Calculated properties

FeOCl-type ZrNCl; r2SCAN+D3(BJ); volume: 20 Å³/atom; vs observed: ZrNCl (R-3m): volume = 17.29 Å³/atom (diffraction)
HfNb₂AlC₂ (P6₃/mmc, No. 194); DFT-PBEsol; density of states within about 0.4 eV of the Fermi level: 0.297 states/eV per atom; shear modulus (Hill average): 138.1 GPa; Young's modulus (Hill average): 337.1 GPa; elastic constant C11: 380.1 GPa; elastic constant C12: 109.1 GPa; elastic constant C13: 125.3 GPa
Nb6MoRu (I4/mmm), Ir substituting for Ru, 1 in 4; DFT-PBEsol; density of states within about 0.4 eV of the Fermi level: 0.700 states/eV per atom
Cs₂MoOF₅, (100)-oriented film, thickness ≈ 10 Å, indexed as {110} in the underlying cubic cell; DFT-HSE06; electron affinity: 3.1 eV
W₄GeSi₇ (P4mm, No. 99); SOGGA; density of states within about 0.4 eV of the Fermi level: 0.145 states/eV per atom
FeTa₂S₆ (C2/m, No. 12), 2D form, 2 layers thick; r2SCAN+rVV10; mean distance to the nearest neighbour: 2.351 Å; height between the outermost atoms: 9.597 Å; mean spacing of the layers: 6.000 Å
In₂Ga₃N₅ (Imm2, No. 44), neutral Ga vacancy (site 2 of 2), 30 atoms per supercell, pure elements as reference; DFT-r2SCAN; formation energy: 7.6 eV
InGa₃Al₄N₈ (P3m1, No. 156), Ge replacing Al (site 4 of 4), 1-in-12 replacement; PET-OMat-S (machine-learned potential); substitution energy: 2.8 eV
Ta₃VW₄ (P4/mmm, No. 123), (110)-oriented surface, 4.5 Å thick film; DFT-PBEsol; work function: 4.7 eV
Y₂Al₃Si₂ (C2/m, No. 12), (001)-oriented surface, 6.4 Å thick film; DFT-HSE06 (remark: doubtful: it includes the strain energy of another functional's geometry); surface energy: 1.2 J/m2
Ta₄Mo₃ (R3m, No. 160), (11-20)-oriented surface, 11.3 Å thick film; DFT-HSE06; work function: 4.8 eV
Zr4S7Se (Cm), sheet, 2 layers; rVV10; electron affinity: 5.4 eV
ScPt₅Pd₂ (C2/m, No. 12), Ni replacing Pt (next to 8 Pt and 4 Sc), 1-in-20 replacement; DFT-PBEsol; substitution energy: 0.5 eV
Sc₂Ir₃Ga (P-3m1, No. 164), (10-10)-oriented surface, 7.6 Å thick film; r2SCAN+SOC; work function: 4.0 eV
Ca2LaIr (Pnma); DFT-PBEsol; density of states within about 0.4 eV of the Fermi level: 0.814 states/eV per atom; shear modulus (Hill average): 20.85 GPa; Young's modulus (Hill average): 52.42 GPa; Poisson's ratio (Hill average): 0.257; longitudinal speed of sound in a polycrystal: 3.309 km/s; transverse speed of sound in a polycrystal: 1.891 km/s
La4Ni3Sb8 (Fmm2); BEEF-vdW; density of states within about 0.4 eV of the Fermi level: 0.598 states/eV per atom
Ca₃IrAl₃Si₂, (10-10)-oriented film, roughly 12 angstroms thick, using the ordered phase's crystallographic axes; DFT-r2SCAN; calculated band gap: 0.0 eV
α-Ga₂O₃ (R-3c, No. 167); DD-RSH-CAM; calculated widest gap near the Fermi level: 6.138 eV; calculated gap between filled and empty levels: 6.138 eV; vs observed: band gap = 5.1 eV (α, corundum)
Ti₃Se (I-4, No. 82), (110)-oriented surface, 14.2 Å thick film; r2SCAN+SOC; surface energy: 1.6 J/m2
Ta₄N₅ (I4/m, No. 87), Ca replacing Ta, 25% Ca substitution; DFT (LDA); density of states within about 0.4 eV of the Fermi level: 0.235 states/eV per atom
Sc₂AgGa₂ (P4/mbm, No. 127), (100)-oriented surface, 6.7 Å thick film; DFT (LDA); density of states within about 0.2 eV of the Fermi level: 1.159 states/eV per atom
HfSnPt2Se8 (P2/m), Bi substituting for Hf, 1 in 4; HLE16; calculated widest gap near the Fermi level: 0.502 eV; calculated gap between filled and empty levels: 0.000 eV
Ga₂AlN₃ (C222₁, No. 20), (110)-oriented surface, 12.7 Å thick film; mBEEF (remark: doubtful: it includes the strain energy of another functional's geometry); surface energy: 3.5 J/m2
Nb₄Sn₃ (I4/mmm, No. 139), neutral Nb vacancy (10-fold site), 35 atoms per supercell; DFT-r2SCAN; density of states within about 0.4 eV of the Fermi level: 0.547 states/eV per atom